compound, symmetry, theory, bulk elastic modulus [GPa], experimental value
Ca2Pd3PtGe4, #115, DFT (r2SCAN), 102, -
HfZrTa4, F-43m, DFT (r2SCAN), 150, -
Ba2BiZnO6, Fm-3m, DFT (r2SCAN), 109, -
Ba3CaPd2, C2/m, r²SCAN+rVV10, 15, -
GaCrO3, C2/c, r²SCAN+U, 192, -
Ba5MgAg4, P4/mmm, DFT (r2SCAN), 23, -
Zr5ZnSb3, P63/mcm, DFT (r2SCAN), 122, -
AgTeS2, Pmn21, r²SCAN+rVV10, 33, -
CaCrAl11, #12, DFT (r2SCAN), 79, -
NbNi5Cu2, #139, DFT (r2SCAN), 208, -
Chevrel phase LiMo6Se8, #148, DFT (r2SCAN), 45, -
La6MgSn, #123, DFT (r2SCAN), 34, -
Zr4Cu2S, #12, DFT (r2SCAN), 125, -
BaCaGaGeN, P21/m, DFT (r2SCAN), 45, -
Ba2Cu2USe5, #12, r²SCAN+rVV10, 51, -
MgCd4Se5, #82, r²SCAN+rVV10, 53, -
Zr3Sn, #63, DFT (r2SCAN), 104, -
Ir5CuAl4, P4/mmm, DFT (r2SCAN), 251, -
BaSr2AlO4F, #140, DFT (r2SCAN), 100, -
LaAg, #63, DFT (r2SCAN), 50, "LaAg (Pm-3m): bulk modulus = 48.9 GPa (270 K, from measured elastic constants)"
Sr2Cu2SeSF2, #99, DFT (r2SCAN), 70, -
Ba3CrN3, #176, DFT (r2SCAN), 34, -
Pt3Cu7, C2/m, DFT (r2SCAN), 195, -
YAsTe, #62, r²SCAN+rVV10, 64, -